| formula | space group | theory | result | expt. |
|---|---|---|---|---|
| orthorhombic CaB$_{4}$O$_{7}$ | Pmn2$_{1}$ | r2SCAN | dE_g/dT due to thermal expansion at 300 K -0.13 meV/K; ΔE$_{g}$ from zero-point lattice expansion -60 meV; thermal expansion contribution to the band gap renormalization at 300 K (including zero-point expansion) -83 meV | - |
| orthorhombic ScAlN$_{2}$ | Pmc2$_{1}$ | r2SCAN | explicit (electron-phonon) part of the temperature derivative of the energy gap at 300 K -0.38 meV/K; band gap ZPR at fixed lattice parameters -318 meV; electron-phonon renormalization of the band gap at 300 K (fixed lattice) -384 meV | - |
| orthorhombic Cd$_{4}$SeS$_{3}$ | Pmn2$_{1}$ | r2SCAN | explicit (electron-phonon) part of the temperature derivative of the energy gap at 300 K -0.37 meV/K; band gap ZPR at fixed lattice parameters -80 meV; electron-phonon renormalization of the band gap at 300 K (fixed lattice) -161 meV | - |
| CdZn3Te4 | P-43m | r2SCAN | explicit (electron-phonon) part of the temperature derivative of the energy gap at 300 K -0.27 meV/K; band gap ZPR at fixed lattice parameters -36 meV; electron-phonon renormalization of the band gap at 300 K (fixed lattice) -100 meV | - |
| CaSnO3 | Cmcm | r2SCAN | bandgap temperature coefficient dE_g/dT at 300 K -1.00 meV/K; energy gap shift due to zero-point motion -566 meV; ΔE$_{g}$ at 300 K relative to the static-lattice gap -725 meV; change in band gap from 0 to 300 K -159 meV; isotropic average of the electronic dielectric tensor 3.90 | - |
| monoclinic Na$_{3}$In(PO$_{4}$)$_{2}$ | C2/m | r2SCAN | explicit (electron-phonon) part of the temperature derivative of the energy gap at 300 K -1.24 meV/K; band gap ZPR at fixed lattice parameters -632 meV; electron-phonon renormalization of the band gap at 300 K (fixed lattice) -858 meV | - |
| rhombohedral Zn$_{2}$SeS | R3m | r2SCAN | dE_g/dT due to thermal expansion at 300 K -0.10 meV/K; ΔE$_{g}$ from zero-point lattice expansion -21 meV; thermal expansion contribution to the band gap renormalization at 300 K (including zero-point expansion) -38 meV | - |
| chalcopyrite-type ZnSiP$_{2}$ | - | r2SCAN | bandgap temperature coefficient dE_g/dT at 300 K -0.29 meV/K; energy gap shift due to zero-point motion -63 meV; ΔE$_{g}$ at 300 K relative to the static-lattice gap -120 meV; change in band gap from 0 to 300 K -57 meV; isotropic average of the electronic dielectric tensor 9.50 | electronic permittivity = 9.26 (in the basal plane, 300 K, infrared reflectivity) |
| orthorhombic CdGaON | Pca2$_{1}$ | r2SCAN | explicit (electron-phonon) part of the temperature derivative of the energy gap at 300 K -0.31 meV/K; band gap ZPR at fixed lattice parameters -157 meV; electron-phonon renormalization of the band gap at 300 K (fixed lattice) -212 meV | - |
| ilmenite-type ZnTiO$_{3}$ | R-3 | r2SCAN | explicit (electron-phonon) part of the temperature derivative of the energy gap at 300 K -0.59 meV/K; band gap ZPR at fixed lattice parameters -584 meV; electron-phonon renormalization of the band gap at 300 K (fixed lattice) -667 meV | - |
| orthorhombic Ca$_{2}$SiS$_{4}$ | Pnma | r2SCAN | bandgap temperature coefficient dE_g/dT at 300 K -0.72 meV/K; energy gap shift due to zero-point motion -259 meV; ΔE$_{g}$ at 300 K relative to the static-lattice gap -390 meV; change in band gap from 0 to 300 K -131 meV; isotropic average of the electronic dielectric tensor 4.10 | - |
| Mg2InNbO6 | R3 | r2SCAN | bandgap temperature coefficient dE_g/dT at 300 K -0.69 meV/K; energy gap shift due to zero-point motion -569 meV; ΔE$_{g}$ at 300 K relative to the static-lattice gap -666 meV; change in band gap from 0 to 300 K -97 meV; isotropic average of the electronic dielectric tensor 4.20 | - |
| rhombohedral InGaO$_{3}$ | R-3 | r2SCAN | dE_g/dT due to thermal expansion at 300 K -0.21 meV/K; ΔE$_{g}$ from zero-point lattice expansion -67 meV; thermal expansion contribution to the band gap renormalization at 300 K (including zero-point expansion) -101 meV | - |
| sphalerite-type CdTe | - | r2SCAN | bandgap temperature coefficient dE_g/dT at 300 K -0.39 meV/K; energy gap shift due to zero-point motion -44 meV; ΔE$_{g}$ at 300 K relative to the static-lattice gap -139 meV; change in band gap from 0 to 300 K -95 meV; isotropic average of the electronic dielectric tensor 7.50 | electronic permittivity = 7.1 |
| chalcopyrite InAlAs2 | I-42d | r2SCAN | bandgap temperature coefficient dE_g/dT at 300 K -0.42 meV/K; energy gap shift due to zero-point motion -73 meV; ΔE$_{g}$ at 300 K relative to the static-lattice gap -157 meV; change in band gap from 0 to 300 K -84 meV; isotropic average of the electronic dielectric tensor 9.80 | - |
| CuBe2GaTe4 | I-42m | r2SCAN | explicit (electron-phonon) part of the temperature derivative of the energy gap at 300 K -0.23 meV/K; band gap ZPR at fixed lattice parameters -45 meV; electron-phonon renormalization of the band gap at 300 K (fixed lattice) -94 meV | - |